Simulation summary

r2SCAN gives AuAg5Mg3Ca3 (Cm) a near-Fermi-level density of states (DOS, window half-width ≈ 0.4 eV) of 0.445 states/eV per atom, a max. Γ phonon freq. (computed cell) of 251.8 1/cm and an alloy formation enthalpy from the R-3m parent compounds CaMgAu2 and CaMgAg2 of -5.748 meV per atom.
LDA predicts that In4NPSbAs (I-4) has a formation enthalpy of -0.10 eV/atom.
LDA predicts that GaRu2Sc3 (P4/mmm) has a near-Fermi-level density of states (DOS, window half-width ≈ 0.2 eV) of 0.510 states/eV per atom.
SevenNet-0 (machine-learned potential) predicts that TaPd3 (P63/mmc) has an atomic volume of 15.6 Å3/atom. As measured, TaPd3 (I4/mmm) has a volume of 15.01 Å³/atom (diffraction).
optB88-vdW gives V2WTa2C5 (P3m1) a near-Fermi-level density of states (DOS, window half-width ≈ 0.2 eV) of 0.804 states/eV per atom.
PBEsol gives ordered Mg0.2Cd0.8S (R3m) ((11-20) plane strained biaxially by -2.4%) (remark: without LO-TO splitting) a maximum zone-center phonon frequency (no LO-TO splitting) of 375 1/cm.
PBEsol predicts that Mo2SrBaO8 (Pm) has an atomic volume of 16.0 Å3/atom.
r2SCAN predicts that CoB2 (cobalt diboride) (Pmmn) has a near-Fermi-level density of states (DOS, window half-width ≈ 0.2 eV) of 0.606 states/eV per atom.
PBEsol gives BaSr3C8 (C2) an atomic volume of 19.7 Å3/atom.
r2SCAN predicts that ScSb2InO6 (R3) (remark: doubtful) has a θD^el of 322.9 K.
SevenNet-0 (machine-learned potential) gives zinc-blende Si0.5Ge0.5 (F-43m) ((110) plane strained biaxially by +1%) an atomic volume of 22.1 Å3/atom.
r2SCAN predicts that SnGe7Si4 (P1) ((001) plane strained biaxially by -1.6%) has an E_strain of 7.014 meV per atom and an average in-plane stress (σxx + σyy)/2 (tensile > 0) of -3.181 GPa.
PBEsol gives Al2BP2As (I-4m2) ((001) plane strained biaxially by -2.4%) an atomic volume of 17.4 Å3/atom.
PBEsol predicts that NiSi (nickel monosilicide) (Pmmn) has an atomic volume of 11.3 Å3/atom. In experiments on NiSi (Pnma), the volume is 12.10 Å³/atom (diffraction).
r2SCAN+D3(BJ)-ATM gives GaInB2N4 (Amm2) a calculated smallest direct gap of 2.257 eV.
PBEsol gives HfFeNiSi2 (I-4m2) (-1.6% uniaxial strain along [001]) a lowest Γ-point phonon frequency excluding acoustic modes (imaginary reported as negative) of 137.2 1/cm.